Computed values

PET-MAD-S 1.6 (machine-learned potential) run on B2 RuAl (#221), +2.4% uniaxial strain parallel to [110] finished: V/N = 13.4 Å3/atom [observed: unstrained RuAl (Pm-3m): volume 13.39 Å³/atom (diffraction)]
r2SCAN+D3(BJ) run on Al2GaP3 (#9), +3% (001) biaxial strain finished: E_strain = 22.13 meV atom⁻¹, average in-plane stress (σxx + σyy)/2 (tensile > 0) = 5.644 GPa
PET-OMAD-S (machine-learned potential) run on Pb4CCl4 (#139) finished: Voigt–Reuss–Hill shear modulus = 4.44 GPa, E_Hill = 12.91 GPa, C11 = 62.39 GPa, C12 = 44.39 GPa, C13 = 41.29 GPa, C33 = 54.39 GPa
HSE06 hybrid DFT run on rock-salt ZnO (#225) finished: calculated VBM–CBM gap = 2.65 eV [observed: ZnO (P63mc): band gap 3.25 eV]
DFT-LDA run on WMoS4 (R3m) finished: effective mass of electrons = 0.58 m_e
AM05 run on KCoO4 (#88) finished: maximum spin magnetic moment on a single atom = 0.873 μ_B
WC run on LiCaSn (P-6m2) finished: density of states within about 0.2 eV of the Fermi energy = 0.415 states/eV per atom
PBE+D3(BJ) run on InVSe4 (#10), sheared by +1.5% between the [001] and [010] axes finished: net magnetic moment μ = 0.07 μB/atom
DFT-LDA run on ordered Rb0.5K0.5AlBr4 (#65) finished: calculated VBM–CBM gap = 2.28 eV
HSE06 hybrid DFT run on stishovite (SiO2) (#136) finished: calculated VBM–CBM gap = 7.50 eV [observed: optical gap 8.75 eV (single crystal, 290 K, optical absorption threshold)]
DFT (PBEsol) run on SiGe (P63/mmc) finished: length of lattice vector a = 3.913 Å, c = 12.81 Å, ρ = 3.940 g/cm³, avg. NN distance rNN = 2.368 Å
DFT (PBEsol) run on In2Ga3AlN6 (P3m1) finished: V/N = 12.5 Å3/atom
r2SCAN+SOC run on Ga4N3As (#38), pressure: 1.5 GPa finished: density of states within about 0.2 eV of the Fermi energy = 0.061 states/eV per atom
PET-OMAD-S (machine-learned potential) run on ordered Ga0.5Al0.5 (#65) finished: V/N = 16.7 Å3/atom
r2SCAN meta-GGA run on YLuTa2O8 (#5) finished: harmonic mean of the directional hole effective masses = 1.852 m_e
PBE0 run on CdMnSe2 (#6), +3% (100) biaxial strain finished: net magnetic moment μ = 0.00 μB/atom